- LiZn4GaN4 (space group C2): hybrid DFT (HSE06) ΔHf -0.1 eV per atom
- Y4CoGa3W4O24 (space group P1): r2SCAN+rVV10 ΔHf -2.8 eV per atom
- Bi3SbS6 (space group R-3m): r2SCAN+rVV10 ΔHf -0.4 eV per atom
- PON (space group I-43m): DFT (r2SCAN) ΔHf -1.3 eV per atom [observed: PON (alloy, I-42d): formation enthalpy -371.7 kJ/mol (298 K, high-temperature solution calorimetry in sodium molybdate melt)]
- SmAcBe2O5 (space group C2): DFT (r2SCAN) ΔHf -3.3 eV per atom
- 2H-niobium(IV) telluride: r2SCAN+rVV10 ΔHf -0.5 eV per atom
- Sc8O5N (space group Pmmm): DFT (r2SCAN) ΔHf -2.6 eV per atom
- MgBe2H6 (space group P-31m): DFT (r2SCAN) ΔHf -0.1 eV per atom
- Mg2PtAu (space group Fm-3m): r2SCAN+rVV10 ΔHf -0.7 eV per atom
- Sr2PaP3 (space group C2/m): DFT (r2SCAN) ΔHf -1.4 eV per atom
- CaLaAg2O4 (space group P4/mmm): DFT (r2SCAN) ΔHf -1.9 eV per atom
- Sc2Nb7Ni (space group P4/mmm): DFT (r2SCAN) ΔHf 0.0 eV per atom
- MgSi2B2O8 (space group Pnma): DFT (r2SCAN) ΔHf -2.8 eV per atom
- orthorhombic calcium metastannate: DFT (r2SCAN) ΔHf -2.5 eV per atom
- Ba6Lu2Ti4O17 (space group P6_3/mmc): r2SCAN+U ΔHf -3.5 eV per atom
- mercury indium selenide (space group Fd-3m): r2SCAN+rVV10 ΔHf -0.6 eV per atom